Benchmark for MnC4H4O4·4H2O (P-1)

### Volume
| source | value | notes |
|---|---|---|
| r2SCAN+U+rVV10 | 8.17 Å³/atom | calculated |
| expt. | 8.60 Å³/atom | 293 K, diffraction |